Simulation summary

[PBE+U] AgMnMo2O8 (P2/c, monoclinic): largest single-site spin moment (m_max) = 3.910 μB
[GGA-PBE] Zr3Mn2Si3 (Amm2): largest single-site spin moment (m_max) = 3.110 μB
[GGA-PBE] GdScO3 (Pnma), -1.5% biaxial strain in the (001) plane: largest single-site spin moment (m_max) = 6.774 μB, strain energy = 5.575 meV atom⁻¹, mean in-plane stress σ_∥ (positive = tensile) = -4.460 GPa
[GGA-PBEsol] HoAgS2 (I41/amd, tetragonal): largest single-site spin moment (m_max) = 3.682 μB
[GGA-PBEsol] Pb2TiTaO6 (P4/mmm, tetragonal), +1.6% strain along [110], no Poisson relaxation (remark: doubtful): largest single-site spin moment (m_max) = 0.000 μB
[GGA-PBEsol] Sc5NiN6 (P-3m1): largest single-site spin moment (m_max) = 0.573 μB
[mBJ] Bi2FeAlO6 (R3, rhombohedral) (remark: not the ground state): largest single-site spin moment (m_max) = 4.125 μB
[HSE] manganese ditelluride (MnTe2) (P63/mmc, hexagonal): largest single-site spin moment (m_max) = 3.840 μB [experiment: MnTe2 (cubic, Pa-3): ordered moment = 5 μB (for Mn, 4.2 K)]
[HSEsol] vanadium(IV) sulfide (VS2), nanosheet: largest single-site spin moment (m_max) = 1.121 μB
[GGA-PBEsol] hexagonal Gd2O3 (P-3m1), +1% biaxial strain in the (0001) plane, other dimensions held: largest single-site spin moment (m_max) = 6.779 μB, strain energy = 2.940 meV atom⁻¹, mean in-plane stress σ_∥ (positive = tensile) = 3.724 GPa
[GGA-PBE] V5B4C2 (Cmmm, orthorhombic): largest single-site spin moment (m_max) = 0.000 μB
[r²SCAN] nickel (Ni) (Fm-3m, cubic), alternating spin-up and spin-down (111) planes: largest single-site spin moment (m_max) = 0.486 μB [experiment: Ni (Fm-3m): ordered moment = 0.6 μB (for Ni, reduced to saturation at 0 K)]
[PBE+U] V2TeO6 (P42/mnm): largest single-site spin moment (m_max) = 1.830 μB
[r²SCAN] Li2ZrMn3O8 (Cc, monoclinic): largest single-site spin moment (m_max) = 3.710 μB
[mBJ] Mn2SnTiO6 (R3, rhombohedral): largest single-site spin moment (m_max) = 4.559 μB
[LDA] PbMnI4 (R-3m, rhombohedral), (0001) plane strained biaxially by +0.5%: largest single-site spin moment (m_max) = 4.770 μB